Computed values

compound; space group; system; theory; remark; result; experiment
D1a WNi4; -; -; r2SCAN; -; "length of lattice vector a 5.684 Å; lattice parameter c 3.515 Å; theoretical density 12.24 g/cc; mean nearest-neighbour (NN) spacing 2.509 Å"; a = 5.73 Å (tI10)
trigonal SrCu2GeSb2; P-3m1, #164; (0001) in-plane biaxial strain of -1%; TM; -; electronic DOS in a window of about ±0.2 eV centered on the Fermi energy 0.121 states/eV per atom; -
Hf4Ni3Au; Pm; -; BEEF-vdW; -; volume per atom 17.4 Å3/atom; -
monoclinic Ag2HgSiS3Se; Cm, #8; -; MACE-MPA-0 (machine-learned potential); without LO-TO splitting; highest optical phonon frequency at Γ 451 cm⁻¹; -
tetragonal HfAu2 intermetallic; I4/mmm, #139; -; r2SCAN; -; volume per atom 18.3 Å3/atom; -
trigonal vanadium iron aluminum carbide (V3FeAl2C2); P3m1, #156; +2% biaxial strain parallel to (0001), zero out-of-plane strain; SOGGA; -; "electronic DOS in a window of about ±0.2 eV centered on the Fermi energy 0.505 states/eV per atom; spin polarization near the Fermi level -25.76 %; largest local magnetic moment (spin contribution) 1.619 Bohr magnetons"; -
hexagonal lanthanum vanadium antimonide (La3VSb5); P63/mcm, #193; -; PBEsol; -; E_f -0.89 eV per atom; -
orthorhombic KAsO3; Immm, #71; -; PBEsol; -; E_f -1.38 eV per atom; -
tetragonal nickel niobium germanide (NiNbGe2); P4/nmm, #129; spin polarization neglected; LDA; -; total energy relative to the FM-initialised calculation 0.00 meV per Ni atom; -
tetragonal chromium boride (Cr2B); I4/mcm, #140; (001) in-plane biaxial strain of -1%; r²SCAN+rVV10; -; volume per atom 9.1 Å3/atom; unstrained Cr2B (I4/mcm): volume 9.67 Å³/atom (diffraction)
Ca5CrNi2O8; P4/mmm; -; HSE06; -; total magnetic moment per atom 0.40 μB/atom; -
orthorhombic Ge4SiC3; Pmm2, #25; pressurized to 2 GPa; GFN1-xTB (tight binding); -; volume per atom 19.0 Å3/atom; -